DFT results

PET-MAD-S 1.6 (machine-learned potential) gives rhombohedral Hf<sub>5</sub>CN<sub>4</sub> [R-3m, no. 166] a stiffness matrix element C44 of 179.4 GPa, a Voigt-Reuss-Hill Poisson ratio ν<sub>VRH</sub> of 0.238, a longitudinal wave velocity of the polycrystalline aggregate of 5.542 km s⁻¹, a polycrystalline transverse sound velocity of 3.250 km s⁻¹ and a Debye temperature derived from elastic moduli of 470.9 K.
rev-vdW-DF2 gives trigonal ZrSSe [P-3m1, no. 164] (under an applied pressure of 2 GPa) a stiffness matrix element C44 of 19.25 GPa.
DFT-LDA predicts that cuprite Cu<sub>2</sub>O has a stiffness matrix element C44 of 1.45 GPa, a Voigt-Reuss-Hill Poisson ratio ν<sub>VRH</sub> of 0.490, a longitudinal wave velocity of the polycrystalline aggregate of 4.849 km s⁻¹, a polycrystalline transverse sound velocity of 0.680 km s⁻¹ and a Debye temperature derived from elastic moduli of 100.6 K. In experiments on it, the C44 is 10.9 GPa (cubic), the Poisson's ratio is 0.454 (single crystal, ultrasonic), the longitudinal speed of sound is 4.5 km/s (single crystal) and the Debye temperature is 185 K (cuprite, low-temperature limit).
SevenNet-0+D3(BJ) (machine-learned potential) gives CdHg4Te5 [I-4m2] a stiffness matrix element C44 of 10.79 GPa, a Voigt-Reuss-Hill Poisson ratio ν<sub>VRH</sub> of 0.415, a longitudinal wave velocity of the polycrystalline aggregate of 2.594 km s⁻¹, a polycrystalline transverse sound velocity of 0.988 km s⁻¹ and a Debye temperature derived from elastic moduli of 101.8 K.
PET-OMat-S (machine-learned potential) predicts that BaBSiH [P3m1] has a stiffness matrix element C44 of 68.90 GPa, a Voigt-Reuss-Hill Poisson ratio ν<sub>VRH</sub> of 0.140, a longitudinal wave velocity of the polycrystalline aggregate of 5.387 km s⁻¹, a polycrystalline transverse sound velocity of 3.484 km s⁻¹ and a Debye temperature derived from elastic moduli of 449.2 K.
PET-OMat-S+D3(BJ) (machine-learned potential) gives InGa3N4 [P-4m2] a stiffness matrix element C44 of 120.8 GPa, a Voigt-Reuss-Hill Poisson ratio ν<sub>VRH</sub> of 0.264, a hardness (Vickers, empirical estimate) of 13.47 GPa, a longitudinal wave velocity of the polycrystalline aggregate of 6.640 km s⁻¹, a polycrystalline transverse sound velocity of 3.758 km s⁻¹ and a Debye temperature derived from elastic moduli of 536.2 K.
MACE-MPA-0+D3(BJ) (machine-learned potential) gives tetragonal AlTlSb<sub>2</sub> [P-4m2, no. 115] a stiffness matrix element C44 of 22.55 GPa, a Voigt-Reuss-Hill Poisson ratio ν<sub>VRH</sub> of 0.354, a longitudinal wave velocity of the polycrystalline aggregate of 3.491 km s⁻¹, a polycrystalline transverse sound velocity of 1.660 km s⁻¹ and a Debye temperature derived from elastic moduli of 174.1 K.
SevenNet-l3i5 (machine-learned potential) gives trigonal GaY<sub>2</sub>N<sub>3</sub> [P3m1, no. 156] a stiffness matrix element C44 of 39.07 GPa, a Voigt-Reuss-Hill Poisson ratio ν<sub>VRH</sub> of 0.420, a longitudinal wave velocity of the polycrystalline aggregate of 5.303 km s⁻¹, a polycrystalline transverse sound velocity of 1.966 km s⁻¹ and a Debye temperature derived from elastic moduli of 262.3 K.
GFN1-xTB (tight binding) predicts that rhombohedral Al<sub>3</sub>GaAs<sub>3</sub>P [R3m, no. 160] has a stiffness matrix element C44 of 26.78 GPa, a Voigt-Reuss-Hill Poisson ratio ν<sub>VRH</sub> of 0.294, a hardness (Vickers, empirical estimate) of 4.694 GPa, a longitudinal wave velocity of the polycrystalline aggregate of 5.276 km s⁻¹, a polycrystalline transverse sound velocity of 2.852 km s⁻¹ and a Debye temperature derived from elastic moduli of 337.8 K.
PET-OMAD-S (machine-learned potential) gives La2Pt3Pd3 [P-4m2] a stiffness matrix element C44 of 135.0 GPa, a Voigt-Reuss-Hill Poisson ratio ν<sub>VRH</sub> of 0.232, a longitudinal wave velocity of the polycrystalline aggregate of 4.343 km s⁻¹, a polycrystalline transverse sound velocity of 2.566 km s⁻¹ and a Debye temperature derived from elastic moduli of 324.5 K.
SevenNet-0 (machine-learned potential) gives hexagonal AlInTe<sub>3</sub> [P6<sub>3</sub>/mmc, no. 194] a stiffness matrix element C44 of 8.61 GPa and a Voigt-Reuss-Hill Poisson ratio ν<sub>VRH</sub> of 0.448.
PET-MAD-S 1.6 (machine-learned potential) predicts that wurtzite AlP has a stiffness matrix element C44 of 39.79 GPa, a Voigt-Reuss-Hill Poisson ratio ν<sub>VRH</sub> of 0.253, a hardness (Vickers, empirical estimate) of 7.289 GPa, a longitudinal wave velocity of the polycrystalline aggregate of 7.908 km s⁻¹, a polycrystalline transverse sound velocity of 4.545 km s⁻¹ and a Debye temperature derived from elastic moduli of 548.3 K. Measurements on AlP (F-43m) find a Debye temperature of 687 K (300 K). Measurements on AlP (zincblende, F-43m) find a Knoop hardness of 500 kgf/mm².